Simulation summary

Al3Ga5S3Se5 in P3m1, no. 156, at 4.5 GPa
functional: rev-vdW-DF2
volume: 21 Å³ per atom

NiAu5In4 in C2/m
functional: TM
volume: 20 Å³ per atom

FePb4 in P4/mcc, no. 124
functional: HSE06
remark: doubtful
volume: 27 Å³ per atom

Ba3Sn5 in Cmcm, no. 63, biaxially strained by +3% in the (001) plane
functional: SG4
volume: 35 Å³ per atom
measured: unstrained Ba3Sn5 (Cmcm): volume 34.51 Å³/atom (diffraction)

BaLaNO in Pca21
functional: PBEsol
volume: 23 Å³ per atom

Cu2MgSnTe4 in I-42m, no. 121
functional: WC
volume: 30 Å³ per atom

IrNiSr in Imma, no. 74, uniaxial strain ε = -0.8% along [100]
functional: r2SCAN
volume: 18 Å³ per atom

BrHgI in Cmc2_1, no. 36
functional: LDA
volume: 32 Å³ per atom

molybdenum digermanide (MoGe2) in P6_222, no. 180, biaxially strained by +1.5% in the (0001) plane
functional: r2SCAN
volume: 15 Å³ per atom
measured: unstrained MoGe2 (Pnma): volume 15.65 Å³/atom (diffraction)

Hf2CSe in P63/mmc, +0.8% biaxial strain in the (0001) plane
functional: PET-MAD-S 1.6 (machine-learned potential)
volume: 16 Å³ per atom

CaCl6CsSb in P312, no. 149, biaxially strained by +1% in the (0001) plane
functional: LDA
remark: doubtful: it relaxed to a cell whose proportions differ from the given one's by over 8%
volume: 32 Å³ per atom

AsCa in P6_3/mmc, no. 194, NiAs-type starting geometry
functional: MS-PBEl
volume: 27 Å³ per atom
measured: AsCa (P-62m): volume 26.39 Å³/atom (diffraction)

Al2As3In4Sb3 in P-4m2, no. 115, biaxially strained by +1.2% in the (001) plane
functional: PBEsol
volume: 30 Å³ per atom

Sc2NiAlO6 in R3
functional: SevenNet-l3i5 (machine-learned potential)
volume: 11 Å³ per atom

Ca2Rh3Zn in R-3m, no. 166
functional: PET-MAD-S 1.6 (machine-learned potential)
volume: 18 Å³ per atom

PtSi3Sr in I4mm, no. 107
functional: PET-OMat-S (machine-learned potential)
volume: 19 Å³ per atom